Simulation summary

crystal & symmetry & system & method & remark & result & experiment \\
\hline
LaCuO$_{2}$ & P6$_{3}$/mmc, No. 194 & - & DD-RSH-CAM & - & calculated band gap 4.8 eV & - \\
NiZnGa & P4$_{2}$/mmc, No. 131 & - & DFT-PBEsol & without LO-TO splitting & highest zone-center phonon 288 cm⁻¹ & - \\
Ca6HfSe5S3 & Fmm2 & - & DFT-PBEsol & - & longitudinal speed of sound in a polycrystal 4.788 km/s; transverse speed of sound in a polycrystal 2.841 km/s; elastic Debye temperature 319.4 K & - \\
ZrTeS$_{4}$ & P2/m, No. 10 & - & HSE06+D3(BJ) & - & formation energy -0.9 eV per atom & - \\
HfNb$_{5}$ & Cmmm, No. 65 & - & DFT-PBEsol & - & density of states within about 0.2 eV of the Fermi level 1.536 states/eV per atom; shear modulus (Hill average) 32.16 GPa; Young's modulus (Hill average) 90.59 GPa; Poisson's ratio (Hill average) 0.408; longitudinal speed of sound in a polycrystal 4.590 km/s; transverse speed of sound in a polycrystal 1.807 km/s & - \\
GeSe2 & I-42d & on the lattice of GeS2 & DFT-HSE06 & - & calculated smallest direct gap 1.875 eV & unstrained GeSe2 (P21/c): band gap = 2.5 eV (crystalline) \\
β-Zn$_{2}$P$_{2}$O$_{7}$ & C2/m, No. 12 & - & SCAN+rVV10 & - & calculated smallest direct gap 5.108 eV & - \\
SrPdZnAl2 & I4mm & - & optB88-vdW & - & formation energy -0.6 eV per atom & - \\
CuBiW2O8 & P1 & +1% biaxial strain in the (001) plane, other dimensions held & DFT-r2SCAN & - & static dielectric constant 59 & - \\
BaMg$_{3}$ & Pmmm, No. 47 & - & DFT-PBEsol & - & volume 30 Å³ per atom & - \\
Sn$_{2}$PtS$_{3}$Se$_{3}$ & P3m1, No. 156 & +2.4% uniaxial strain along [0001] & rVV10 & without LO-TO splitting & highest zone-center phonon 304 cm⁻¹ & - \\
PbCdSSe & C2/m, No. 12 & - & DFT-r2SCAN & - & formation energy -0.7 eV per atom & - \\
ScPt2Pb & Fm-3m & - & SevenNet-l3i5 (machine-learned potential) & - & elastic constant C11 126.0 GPa; elastic constant C12 130.0 GPa; elastic constant C44 21.15 GPa & - \\
Zr$_{2}$Ti$_{2}$PbAs & I4mm, No. 107 & - & DFT-HSE06 & - & density of states within about 0.2 eV of the Fermi level 0.556 states/eV per atom & - \\
YBiCu2O4 & P-3m1 & 1 + 1 superlattice & CAM-B3LYP & - & median energy of the optical transitions 10.99 eV & - \\
Ru$_{7}$Ir & P-6m2, No. 187 & - & DFT-PBEsol & - & density of states within about 0.2 eV of the Fermi level 0.753 states/eV per atom; shear modulus (Hill average) 210.2 GPa; Young's modulus (Hill average) 526.6 GPa; elastic constant C11 634.7 GPa; elastic constant C12 211.9 GPa; elastic constant C13 198.6 GPa & - \\
K2YO6I & Fm-3m & - & DFT-r2SCAN & - & lowest optical phonon at the zone centre (negative if imaginary) 107.0 cm⁻¹ & - \\
Mn$_{2}$ReFeB$_{4}$ & Pm, No. 6 & - & DFT-r2SCAN & - & density of states within about 0.4 eV of the Fermi level 0.390 states/eV per atom; spin polarisation near the Fermi level -13.80 %; highest zone-centre vibration of the computed cell 768.3 cm⁻¹; largest spin moment on one atom 2.829 μB; energy of mixing from Mn3FeB4 and Re3FeB4 in the Pm structure -27.99 meV/atom & - \\
ZnInAsSe & R3m, No. 160 & +1% biaxial strain in the (0001) plane & DFT-HSE06 & - & lattice constant a 4.243 Å; lattice constant c 20.29 Å; density 5.260 g/cm³; mean distance to the nearest neighbour 2.517 Å; shortest distance from As to its first shell of neighbours 2.447 Å; longest distance from As to its first shell of neighbours 2.598 Å & - \\
InFeCl6 & P-1 & - & DFT-HSE06 & doubtful: the result may have an error that comes from the set-up or the analysis & largest spin moment on one atom 4.169 μB & - \\
hexagonal ZnTe & P6$_{3}$mc, No. 186 & at 1 GPa & MACE-MPA-0 (machine-learned potential) & - & volume 29 Å³ per atom & ZnTe (P63mc) at ambient pressure: volume = 27.59 Å³/atom (diffraction) \\
CsI$_{2}$ & C2/m, No. 12 & - & DFT-r2SCAN & - & volume 56 Å³ per atom & - \\
ferroelectric LiNbO$_{3}$ & - & - & GLLB-SC & - & calculated band gap 6.1 eV & band gap = 4.0 eV (approximate) \\
TiTa$_{2}$Mo$_{3}$ & P4/mmm, No. 123 & - & DFT-PBEsol & - & elastic constant C33 322.7 GPa; elastic constant C44 40.71 GPa; Poisson's ratio (Hill average) 0.384; longitudinal speed of sound in a polycrystal 4.967 km/s; transverse speed of sound in a polycrystal 2.158 km/s; elastic Debye temperature 287.9 K & - \\